With B3LYP, we obtain for delafossite CuInO2 (R-3m) (remark: the highest of several in any direction) a LO phonon at Γ of 699 cm⁻¹.

With DFT (PBE), we obtain for TbPO4 (I41/amd) an energy of formation of -3.0 eV/atom. Experiment gives TbPO4 (I41/amd) a formation enthalpy of -1969 kJ/mol (powder, 298.15 K, oxide-melt solution calorimetry).

Calculations on Pr2Te4O11 (C2/c) with r2SCAN+rVV10 yield a lattice constant a of 12.696 Å, a lattice constant b of 5.241 Å, a lattice constant c of 16.305 Å and a cell angle β of 106.22 degrees.

Calculations on inverse spinel CuFe$_2$O$_4$ (Imma) with PBE+U yield a lattice constant a of 5.863 Å, a lattice constant b of 5.808 Å and a lattice constant c of 9.012 Å.